SmRh6Ge4 (P-6m2): theory against experiment

Lattice constant a
- calculated, GGA-PBEsol: 7.137 Å
- measured: 7.141 Å (single crystal, single-crystal X-ray diffraction)
- measured: 7.143 Å (X-ray diffraction)

Lattice constant c
- calculated, GGA-PBEsol: 3.818 Å
- measured: 3.823 Å (single crystal, single-crystal X-ray diffraction)